First-principles data

r2SCAN meta-GGA gives cadmium telluride (#194) a density of states at the Fermi level of 0.172 states/eV per atom and a ⟨vF⟩ of 3.707 10⁵ m/s.
r2SCAN meta-GGA predicts that Ni₄FePt₃ (#139) has a density of states at the Fermi level of 0.643 states/eV per atom and a largest single-site spin moment (m_max) of 3.387 μ_B.
r2SCAN meta-GGA predicts that CuZn₇C₂ (#123) (remark: doubtful) has a density of states at the Fermi level of 0.317 states/eV per atom.
WC predicts that TaSnC2 (P-4m2) has a density of states at the Fermi level of 0.418 states/eV per atom and a ⟨vF⟩ of 5.132 10⁵ m/s.
DFT-LDA gives Ti₄Al₂CN (#164) (at 5 GPa) a density of states at the Fermi level of 0.478 states/eV per atom.
DFT (PBEsol) gives Sr₂ZrVO₆ (#123) ((001) biaxial strain, ε = +4.5%) a density of states at the Fermi level of 0.285 states/eV per atom, a spin polarisation of the electronic states near the Fermi level of 100 % and a largest single-site spin moment (m_max) of 0.958 μ_B.
RPBE gives ordered NiGe₀.₂₅Si₀.₇₅ (#6) (at 16 GPa) a density of states at the Fermi level of 0.247 states/eV per atom.
DFT (PBE) gives TaGeSi (#107) a density of states at the Fermi level of 0.283 states/eV per atom and a ⟨vF⟩ of 7.800 10⁵ m/s.
r2SCAN meta-GGA predicts that BiBPAs (R3m) has a density of states at the Fermi level of 0.170 states/eV per atom.
r2SCAN meta-GGA gives Ba₂TiRuO₆ (#123) a density of states at the Fermi level of 0.133 states/eV per atom.
DFT (PBEsol) predicts that HfNbNi₂ (#123) (at 9 GPa) has a density of states at the Fermi level of 1.008 states/eV per atom.
RPBE gives Co (Fm-3m) (spins ferromagnetic) a density of states at the Fermi level of 1.233 states/eV per atom, a ⟨vF⟩ of 3.645 10⁵ m/s, a spin polarisation of the electronic states near the Fermi level of -75.33 % and a largest single-site spin moment (m_max) of 1.700 μ_B. As measured, Co (cubic close-packed (fcc), nanocrystalline, Fm-3m) has an ordered moment of 1.8 μB (film, 21.6 nm, for Co, 300 K, SQUID magnetometry).
PBEsol+SOC gives RhPb (P63/mmc) a density of states at the Fermi level of 0.368 states/eV per atom and a ⟨vF⟩ of 7.091 10⁵ m/s.
PW91 predicts that FeCoPtNi (#47) has a density of states at the Fermi level of 0.647 states/eV per atom, a ⟨vF⟩ of 3.997 10⁵ m/s, a spin polarisation of the electronic states near the Fermi level of -23.20 % and a largest single-site spin moment (m_max) of 2.838 μ_B.
DFT (PBEsol) gives YNb (#166) a density of states at the Fermi level of 1.227 states/eV per atom, a ⟨vF⟩ of 4.713 10⁵ m/s and an E − E(P6̄m2) of 2.46 meV per atom.
PBE+D4 predicts that Mg₇La (#123) ((001) biaxial strain, ε = +2%) has a density of states at the Fermi level of 0.493 states/eV per atom and a mean in-plane stress (negative in compression) of 0.954 GPa.
DFT (PBEsol) predicts that CuCoPtNi (#47) has a density of states at the Fermi level of 1.349 states/eV per atom, a ⟨vF⟩ of 2.563 10⁵ m/s, a spin polarisation of the electronic states near the Fermi level of -62.28 % and a largest single-site spin moment (m_max) of 1.720 μ_B.
r2SCAN meta-GGA gives PbRuO₃ (#221) (at 10 GPa) a density of states at the Fermi level of 0.268 states/eV per atom, a spin polarisation of the electronic states near the Fermi level of -46.81 % and a largest single-site spin moment (m_max) of 1.116 μ_B.
DFT (PBE) predicts that Pt₄C (#221) has a density of states at the Fermi level of 1.047 states/eV per atom.
DFT (PBE) predicts that NiWNb₂Mo₄ (#123) (+1.5% equibiaxial strain in (001), other strain components zero) has a density of states at the Fermi level of 1.302 states/eV per atom and a mean in-plane stress (negative in compression) of 7.182 GPa.
DFT-LDA predicts that CaGa5 (F-43m) (at 2 GPa) has a density of states at the Fermi level of 0.596 states/eV per atom.
DFT (PBE) gives V₂CO (#166) a density of states at the Fermi level of 0.523 states/eV per atom and a ⟨vF⟩ of 4.150 10⁵ m/s.
DFT (PBE) gives CuZnO2 (P3m1) a density of states at the Fermi level of 0.703 states/eV per atom, a spin polarisation of the electronic states near the Fermi level of -39.12 % and a largest single-site spin moment (m_max) of 0.431 μ_B.
WC gives aluminum a density of states at the Fermi level of 0.408 states/eV per atom, a ⟨vF⟩ of 14.32 10⁵ m/s, a Hill-averaged shear modulus GH of 33.91 GPa, a Young's modulus E in the Hill approximation of 89.76 GPa, an elastic constant C11 of 126.7 GPa and an elastic constant C12 of 63.93 GPa. Experiment gives it a shear modulus of 26 GPa (typical value), a Young's modulus of 72 GPa (fcc, 293 K), a C11 of 106.8 GPa (fcc, 298 K) and a C12 of 61.3 GPa (fcc).
r2SCAN meta-GGA gives LaPtInSi₂ (#25) a density of states at the Fermi level of 0.345 states/eV per atom.
PBE+rVV10L gives tantalum phosphide (#187) a density of states at the Fermi level of 0.145 states/eV per atom.
DFT (PBEsol) predicts that BaSnO₂S (#123) (at 2.5 GPa) has a density of states at the Fermi level of 0.110 states/eV per atom.
DFT (PBEsol) predicts that SrPd₅ (#191) (lattice fixed to that of SrCu₅) (remark: doubtful) has a density of states at the Fermi level of 0.734 states/eV per atom.
DFT (PBE) gives ScCd3Ag4 (Im-3m) a density of states at the Fermi level of 0.509 states/eV per atom.
PBEsol+SOC predicts that PtZnGe2 (P-3m1) has a density of states at the Fermi level of 0.415 states/eV per atom and a ⟨vF⟩ of 7.664 10⁵ m/s.
PW91 gives NbSiGeC (#160) a density of states at the Fermi level of 0.589 states/eV per atom and a ⟨vF⟩ of 4.458 10⁵ m/s.
SCAN gives TaSi2 (P6/mmm) a density of states at the Fermi level of 0.373 states/eV per atom and a ⟨vF⟩ of 9.439 10⁵ m/s.